[r²SCAN] tetragonal InZn2CuSe4 (space group I-42m), (1 1 0) surface: surface energy = 0.4 J/m2
[r²SCAN] rhombohedral Zn2YSbO6 (space group R3): volume = 12 Å³/atom
[time-dependent r2SCAN] tetragonal InCu2BS4 (space group I-42m): main peak of electron energy loss by TDDFT = 20.0 eV
[r²SCAN] triclinic In3CuSe5 (space group P1): Debye mean of the sound speeds = 2.00 km/s, highest sound speed in any direction = 3.62 km/s, lowest sound speed in any direction = 1.37 km/s, acoustic impedance of a polycrystal = 17.7 MRayl, least lattice thermal conductivity at 300 K by Cahill's model = 0.41 W/(m K)
[r²SCAN] beta-ZrSi, (0 1 0) surface: work function = 3.1 eV
[Boltzmann equation in r2SCAN, with Ca's mass set to 24.3] rhombohedral Ga10CaO16 (space group R3m), temperature: 300, mass of: Ca, mass: 24.3: mean lattice thermal conductivity at 300 K by the Boltzmann equation in r2SCAN, with one element's mass changed = 4.68 W/(m K), lattice thermal conductivity in its best direction at 300 K by the Boltzmann equation in r2SCAN, with one element's mass changed = 5.78 W/(m K), lattice thermal conductivity in its worst direction at 300 K by the Boltzmann equation in r2SCAN, with one element's mass changed = 4.14 W/(m K), ratio of the best direction's lattice thermal conductivity to the worst's at 300 K by the Boltzmann equation in r2SCAN, with one element's mass changed = 1.40, mean lattice thermal conductivity with one isotope of each element at 300 K by the Boltzmann equation in r2SCAN, with one element's mass changed = 4.70 W/(m K), mean width of the phonons, as a share of their frequency, at 300 K by the Boltzmann equation in r2SCAN, with one element's mass changed = 2.70 %
[r²SCAN] Li2Ca6Zn (space group Fmmm), (133) surface: work function = 3.0 eV
[r2SCAN+U] Mg2MnAsO6 (space group P1): net moment = 0.0 μB/atom
[r²SCAN] AgMgVO4 (space group Pnma): bulk modulus = 107 GPa
[r²SCAN] orthorhombic Ti4GeN2 (space group Cmcm): phonon-limited resistivity at 300 K along the best direction in r2SCAN, with any correction for spin-orbit coupling = 27.23 μΩ cm
[PBEsol] hexagonal Ga2InNi3 (space group P6/mmm): energy of formation = -0.4 eV/atom
[r²SCAN] orthorhombic Al3GaFe4 (space group Pmmm), (0 0 1) surface: surface energy = 1.7 J/m2
[r²SCAN] tetragonal AlNi4La2Si3 (space group P-4m2), (1 1 2) surface, without spin polarization: work function = 3.5 eV
[evGW0] orthorhombic Ca2Si: theoretical band gap = 1.0 eV; vs measured: band gap 0.9 eV (298 K, from conductivity slope or optical absorption edge, not stated which)
[AMSET without the carriers' screening of phonons (r2SCAN's bands fitted to HSE06's, with spin-orbit coupling)] orthorhombic RhBiO3 (space group Pnma): mobility of holes at 600 K by AMSET = 2 cm²/(V s), peak power factor with holes at 600 K by AMSET = 7.8 μW/(cm K²), Seebeck coefficient with 10¹⁹ holes per cm³ at 600 K by AMSET = 544 μV/K, peak figure of merit with holes at 600 K for an assumed lattice = 0.39, mobility of holes at 600 K by AMSET along the second-best axis = 2 cm²/(V s), rate at which polar phonons scatter holes in the pure crystal at 600 K = 420.5 per ps
[r²SCAN] trigonal SnGa3Sr2 (space group P3m1): shear modulus = 36 GPa, Young's modulus = 85 GPa
[r²SCAN] ThTi2O6 (space group C2/m): energy of formation = -3.6 eV/atom; vs measured: formation enthalpy -3097 kJ/mol (298 K, oxide melt drop solution calorimetry)
[r²SCAN] Al6Sr4O12Te sodalite: bulk modulus = 87 GPa
[PBEsol] orthorhombic CuRhZr (space group Cmcm): energy of formation = -0.5 eV/atom
[Boltzmann transport with scattering in proportion to the density of states (r2SCAN's bands fitted to HSE06's, with spin-orbit coupling)] Bi6MoO12 (space group R-3), temperature: 900, bands: hse06, doping: 19: Seebeck coefficient with 10¹⁹ electrons per cm³ at 900 K, with scattering in proportion to the density of states = -429 μV/K, Seebeck coefficient with 10¹⁹ holes per cm³ at 900 K, with scattering in proportion to the density of states = 439 μV/K
[HSE06] triclinic Cu3Tb7Te12 (space group P1) (remark: 4f levels left out): theoretical least direct gap = 1.74 eV, theoretical band gap with spin-orbit coupling = 0.74 eV
[HSE06] tetragonal BeHgS2 (space group I-42d): theoretical least direct gap = 2.53 eV
[ensemble Monte Carlo (on r2SCAN's valleys corrected by HSE06)] kesterite ZnAg2SiSe4: fall of the electrons' velocity between the field of its maximum and twice that field = 32 %, maximum drift velocity of electrons = 1.73 10⁷ cm/s, field at which electrons reach 90% of their maximum velocity = 21 kV/cm, electron mobility along the field by Monte Carlo = 870 cm²/(V s), field at the electrons' peak velocity = 27 kV/cm, mean energy of electrons at 100 kV/cm = 0.817 eV
[HSE06] B1 MgS: lattice thermal conductivity in its best direction at 300 K by the Boltzmann equation in HSE06 = 15.72 W/(m K)
[r²SCAN] tetragonal La4GeS3 (space group I4/mmm): bulk modulus = 75 GPa
[r²SCAN] Ti3SnO8 (space group P2): lattice thermal conductivity along a at 300 K by the Boltzmann equation in r2SCAN = 8.16 W/(m K), lattice thermal conductivity along b at 300 K by the Boltzmann equation in r2SCAN = 5.64 W/(m K), lattice thermal conductivity along c at 300 K by the Boltzmann equation in r2SCAN = 9.50 W/(m K), free path beyond which half of the heat is carried at 300 K by the Boltzmann equation in r2SCAN = 39.5 nm, mean lattice thermal conductivity with one isotope of each element at 300 K by the Boltzmann equation in r2SCAN = 7.83 W/(m K), share of the heat-carrying phonons' scattering that is by four-phonon collisions at 300 K by the Boltzmann equation in r2SCAN = 4.5 %
[r2SCAN+rVV10] orthorhombic TaBa3As3O (space group Pnma): lattice thermal conductivity in its best direction at 300 K by the Boltzmann equation in r2SCAN = 2.63 W/(m K)
[r²SCAN] Ho2Ir2Al (space group Immm) (remark: 4f moments left out): net moment = 0.0 μB/atom
[r²SCAN] monoclinic TiSe2O6 (space group P2_1/c): energy of formation = -1.6 eV/atom
[r²SCAN] orthorhombic Zn2PtBa (space group Cmcm), (0 0 1) surface: surface energy = 0.7 J/m2
[r²SCAN] Cd4Al6O12Te (space group I-43m), (110) surface: surface energy = 1.3 J/m2
[r2SCAN+D4] rhombohedral La2SeCl2 (space group R-3m), (0001) surface: surface energy = 0.1 J/m2